HSE12s predicts that In2HfBr2I4 (C2/m, no. 12) (biaxial ε∥ = -3%, (100) plane) has a calculated minimum vertical band gap of 2.804 eV.
r2SCAN predicts that ordered Ge1.5Si1.5C (Pmm2, no. 25) has a median ħω of optical transitions of 4.604 eV.
r2SCAN predicts that Cs3PSeS2 (Cm, no. 8) (Cm-ordered, unlike-pair fraction 33%) has a conduction-band effective mass of 0.73 mₑ.
PBEsol predicts that YAu4Ag2 (I4/mmm, no. 139) (biaxial ε∥ = -1%, (001) plane) has a volume of 18.5 Å³/atom.
r2SCAN0 predicts that GaAl2Sb3 (P3m1) has a calculated energy gap of 1.92 eV.
r2SCAN gives TiNi6Zn (P-6m2, no. 187) a net magnetization of 0.11 μ_B/atom.
HSE03 gives V3Co (Pm-3n, no. 223) (+3% [110] uniaxial strain) a calculated energy gap of 0.00 eV.
vdW-DF2 predicts that Ir4CuAuZn6 (P2/m, no. 10) (remark: doubtful: it includes the strain energy of another functional's geometry) has an energy relative to the C2/m ordering of -5.089 meV per atom.
SevenNet-0+D3(BJ) (machine-learned potential) gives ordered Al0.75Ga0.25SF (P3m1, no. 156) a volume of 20.0 Å³/atom.
HSE06 gives Nb3Al2 (P4/mbm, no. 127) a DOS within ~0.2 eV of EF of 0.277 states/eV per atom.
HSE06+D3(BJ) predicts that C2H4As4 (Cc, no. 9) has a calculated minimum vertical band gap of 2.363 eV.
SevenNet-l3i5 (machine-learned potential) gives Al2HfVN4 (R3m) (remark: without LO-TO splitting) a top zone-centre optical mode of 748 1/cm.
PBEsol gives CrB-type tungsten monoboride (-0.8% [010] uniaxial strain) a volume of 10.3 Å³/atom. Experiment gives unstrained WB (I41/amd) a volume of 10.27 Å³/atom (diffraction).
PBEsol gives Bi3As5Te6 (Pm) (+2% biaxial strain in the (001) plane) a volume of 28.7 Å³/atom.
mBEEF predicts that C50H48N6Se2 (P-1, no. 2) has a calculated minimum vertical band gap of 1.084 eV.
PBEsol+SOC gives FeCuGa2 (P4/mmm, no. 123) (-2.4% [001] uniaxial strain) a DOS within ~0.2 eV of EF of 0.565 states/eV per atom, a largest local spin magnetic moment μ_spin of 1.442 Bohr magnetons and a maximum on-site orbital magnetic moment (absolute value) of 0.065 Bohr magnetons.
r2SCAN predicts that Ta11Cr (Cmmm, no. 65) (biaxial ε∥ = +0.8%, (100) plane) has a maximum first-shell Cr–neighbour separation r_max of 2.781 angstrom and a perpendicular strain ε⊥ along the (100) normal of -0.986 %.
LDA predicts that Hf3SiO (Cmcm, no. 63) has a DOS within ~0.2 eV of EF of 0.302 states/eV per atom.
PET-MAD-S 1.6 (machine-learned potential) predicts that Sr2CaGa2As4 (C2/m) has a modulus of rigidity (Hill average) of 24.37 GPa, a modulus of elasticity (Hill average) of 61.92 GPa, a ν (Hill average) of 0.270, a longitudinal wave speed cL in a polycrystal of 4.026 km s⁻¹, a polycrystalline shear wave velocity of 2.259 km s⁻¹ and a θD from elastic constants of 255.0 K.
AM05 predicts that CaSeO4 (I41/a) (on the lattice of CaMoO4) has a conduction-band effective mass of 0.54 mₑ.
TM gives Ba2ScC4 (I4/mmm, no. 139) a volume of 19.8 Å³/atom.
MACE-MPA-0 (machine-learned potential) gives ordered In0.25Al0.75P0.5Sb0.5 (Cmm2, no. 35) a compression modulus of 65 GPa.
vdW-DF-cx gives MnCo2Tl3 (P4/mmm) a DOS within ~0.2 eV of EF of 0.970 states/eV per atom, a near-EF spin polarization of -36.02 % and a largest local spin magnetic moment μ_spin of 3.400 Bohr magnetons.
PBEsol predicts that ScBi3Ru2O9 (C2/m, no. 12) (5 GPa) has a net magnetization of 0.12 μ_B/atom.